Computed values

Q: What does r²SCAN+rVV10 give for Ba3Ge4Se (I4/mcm, No. 140)?
A: The shear modulus μ is 24 GPa and the Young's modulus of elasticity is 60 GPa.

Q: What does LAK give for Sr21Zn41Si3P40 (P1, No. 1)?
A: The net magnetic moment μ is 0.00 Bohr magnetons per atom.

Task: estimate the r²SCAN+rVV10 result for BeAu2O4 (I41/amd).
Answer: shear modulus μ 62 GPa and Young's modulus of elasticity 159 GPa

Task: estimate the r²SCAN+rVV10 result for GdAg12Cd5InSn5Te12Se12 (C2) (remark: the magnetic order is undecided).
Answer: highest magnetic moment on any atom 6.98 Bohr magnetons, saturation magnetization 0.06 T and magnetic energy difference ΔE = E_other − EFM (lowest-energy other order) 0.0 meV per magnetic atom

Q: What does HSE06+D3 give for TiIBr (R3m, No. 160)?
A: The theoretical energy gap is 2.25 eV.

Task: estimate the PBEsol ΔSCF, scaled to measurement result for LiCaMgSiN3 (C2/m, No. 12).
Answer: estimated lowest 4f→5d absorption energy of Ce³⁺ 2.40 eV

Q: What does r2SCAN meta-GGA give for Cu3Sc2AlO6 (P6322)?
A: The theoretical energy gap is 2.42 eV.

Q: What does r2SCAN meta-GGA give for Hf7ZrO16(11-3) (P-1, No. 2)?
A: The adsorption energy E_ads of NH3 on a surface metal or metalloid cation is -1.28 eV.